Computed values

We ran MS-PBEl on hexagonal CaAuAs (calcium gold arsenide) (space group P-6m2) (-1.2% uniaxial strain along [1-100]) and found that its volume per atom is 23.1 Å3/atom.
We ran HSE06 on Sc3Au2Al2Zn2 (space group Cm) and found that its volume per atom is 18.2 Å3/atom.
When Ti6C3N2 (space group C2/m) is calculated with r2SCAN, the volume per atom is 10.8 Å3/atom.
We ran PET-OMat-S (machine-learned potential) on tetragonal Ti4AlN4 (titanium aluminum nitride) (space group I4/m) and found that its volume per atom is 10.5 Å3/atom.
When hexagonal Sr-Au-Al compound SrAu3Al2 (space group P6/mmm) is calculated with PBEsol+D3(BJ), the volume per atom is 19.2 Å3/atom.
When Pb2AlNbO6 (space group Fm-3m) is calculated with MS0, the volume per atom is 12.1 Å3/atom.
When hexagonal Sc-Ag-Ni-Ga compound ScAgNiGa (space group P63mc) is calculated with PBEsol, the volume per atom is 16.0 Å3/atom.
When monoclinic ZrSeTe (space group C2) is calculated with r2SCAN+D3(BJ), the volume per atom is 28.5 Å3/atom.
When rhombohedral Na5H4F (space group R-3m) (-1% biaxial strain in the (0001) plane) is calculated with HSE06, the volume per atom is 13.3 Å3/atom.
When rhombohedral Au9In3Bi2Sb (gold indium bismuth antimonide) (space group R3) (at 8 GPa) is calculated with SevenNet-l3i5 (machine-learned potential), the volume per atom is 21.5 Å3/atom.
We ran PBEsol on orthorhombic Sr-Au-In compound SrAuIn (space group Pnma) and found that its volume per atom is 25.5 Å3/atom.
We ran PBEsol on orthorhombic MgV2O4 (magnesium vanadium oxide) (space group Cmcm) (spins alternating (010) planes) and found that its volume per atom is 9.2 Å3/atom. As measured, MgV2O4 (Fd-3m) has a volume of 10.66 Å³/atom (diffraction).
When tetragonal tripotassium hexafluoroaluminate (K3AlF6) (space group I4/m) is calculated with PBEsol+D3(BJ), the volume per atom is 14.8 Å3/atom.
When Sn4GeSiC2 (space group Pm) is calculated with PBEsol, the volume per atom is 22.1 Å3/atom.
When tetragonal KAlTe2 (potassium aluminum telluride) (space group I4/mcm) is calculated with SCAN+rVV10, the volume per atom is 31.9 Å3/atom.
When cubic carbon dioxide (CO2) (space group Pa-3) is calculated with HSE06+D3, the volume per atom is 15.3 Å3/atom. As measured, it has a volume of 14.82 Å³/atom (150 K, diffraction).